Calculated properties

| Formula | Space group | Case | Theory | Remark | Calculated band gap [eV] | experiment |
|---|---|---|---|---|---|---|
| Ni₃₂SiN₁₆ | #139 | treated as non-magnetic | r2SCAN meta-GGA | - | 0.00 | - |
| InSiSe3 | P-31m | - | HSE06 hybrid DFT | - | 1.74 | - |
| SrWN3 | C2/c | - | HSE06 hybrid DFT | - | 2.33 | - |
| Sr₈RhZr₇O₂₄ | #2 | - | r2SCAN0 | - | 3.01 | - |
| Rb₂HfW₃O₁₂ | #166 | - | DD-RSH-CAM with spin-orbit coupling | - | 4.87 | - |
| La₂Ga₂Se | #166 | - | HSE06 hybrid DFT | - | 0.00 | - |
| Pr₃Si₂O₇Cl₃ | #4 | - | HSE06 hybrid DFT | 4f levels left out | 6.38 | - |
| Rb₃AgPb₄ | #59 | - | HSE06 hybrid DFT | - | 0.60 | - |
| In₁₂Ta(PF₆)₁₁F₆ | #164 | - | HSE06 hybrid DFT | - | 5.34 | - |
| Pb₅Cu₂(CO₃)(SO₄)₃(OH)₆ | #31 | - | HSE06 hybrid DFT | - | 4.31 | - |
| CaAu₂Sn₃ | #12 | - | r2SCAN meta-GGA | - | 0.00 | - |
| Hg3Cd8OsTe12 | P1 | - | HSE06 hybrid DFT | - | 0.63 | - |
| Ga₃SiCN₃ | #6 | - | G0W0 with spin-orbit coupling | - | 4.16 | - |
| orthorhombic perovskite neodymium scandate | - | - | HSE06 hybrid DFT | 4f levels left out | 6.16 | NdScO3 (Pnma): optical gap 5.52 eV (extrapolated as a direct edge, at an unstated temperature, by spectroscopic ellipsometry, on a film) |
| B-type yttria | - | - | HSE06 hybrid DFT | - | 5.62 | Y2O3 (cubic, Ia-3): band gap 5.6 eV |
| double perovskite Ba₂NiMoO₆ | #225 | - | HSE06 hybrid DFT | - | 3.61 | - |
| ordered Sn₀.₅Ge₀.₅O₂ | #13 | - | HSE06 hybrid DFT | - | 3.62 | - |
| clinopyroxene ZnSiO3 | C2/c | - | HSE06 hybrid DFT | - | 5.59 | - |
| SrRh2Al3 | P6/mmm | - | r2SCAN meta-GGA | - | 0.00 | - |
| Y2W2O9 | P21/c | - | HSE06 hybrid DFT | - | 4.69 | - |
| Y7WSi8O28 | P1 | - | r2SCAN0 | - | 4.38 | - |
| ordered AlSb₀.₁₂₅As₀.₈₇₅ | #216 | - | HSE06 hybrid DFT | - | 1.64 | - |
| Nd₂W₃O₁₂ (neodymium tungstate) | #15 | - | HSE06 hybrid DFT | 4f levels left out | 5.28 | - |
| K₂Y₄Cu₄Se₉ | #12 | - | an optimally tuned hybrid with spin-orbit coupling | - | 2.11 | - |
| WSe11F72 | P-3 | - | HSE06 hybrid DFT | - | 6.51 | - |
| Hg8Cd7SnO16 | C2/m | - | HSE06 hybrid DFT | - | 1.16 | - |
| MgTe₂O₅ | #60 | - | r2SCAN+rVV10 | - | 2.69 | - |
| CuGeAsTe | Pca21 | - | r2SCANh | - | 0.37 | - |
| KNaTeO₃ | #147 | - | HSE06 hybrid DFT | - | 4.69 | - |
| LuOI (lutetium oxyiodide) | #129 | - | optB86b-vdW | - | 3.22 | - |
| AgBiF₄ | #123 | start: HSE06 | G0W0 from HSE06 with spin-orbit coupling | - | 5.04 | - |
| Ag₄Bi₂O₅ | #52 | - | r2SCAN+rVV10 | - | 1.98 | - |